Computed values

Within HSE, Be4ScC2N (space group #11) is found to have a calculated band-gap energy of 0.98 eV.
Within HSE, Hf3In4O12 (space group #146) is found to have a calculated band-gap energy of 4.21 eV.
Within r2SCAN+rVV10, Sn3O2 (space group #14) is found to have a calculated band-gap energy of 0.00 eV.
SrSnTa2O8 (space group C2/c) (no spin) was studied in r2SCAN+rVV10, where its calculated band-gap energy equals 3.98 eV.
Within r2SCAN+rVV10, beta-gold monoselenide (no spin) is found to have a calculated band-gap energy of 0.00 eV. Experimentally, AuSe (β, C2/m) has a band gap of 0.7 eV (bulk).
Eu2Cs3F9 (space group #164) was studied in HSE, where its calculated band-gap energy equals 4.99 eV.
ordered In0.25Ga0.75N (space group #186) was studied in r²SCAN, where its calculated band-gap energy equals 1.53 eV. As measured, In0.25Ga0.75N (alloy, P63mc) has a band gap of 2.55 eV (film, 105 nm, 295 K, optical transmission).
Within HSE06+D3, Cu2ZnMn3O8 (space group P4332) is found to have a calculated band-gap energy of 1.28 eV.
Mn3MgCu2O8 (space group #212) was studied in HSE, where its calculated band-gap energy equals 1.04 eV.
Pt5V4Ge5 (space group #82) was studied in HSE, where its calculated band-gap energy equals 1.26 eV.
Within r²SCAN, Cr7Ge (space group #115) is found to have a calculated band-gap energy of 0.00 eV.
Within HSE, Zn3CoO4 (space group P3m1) is found to have a calculated band-gap energy of 1.97 eV.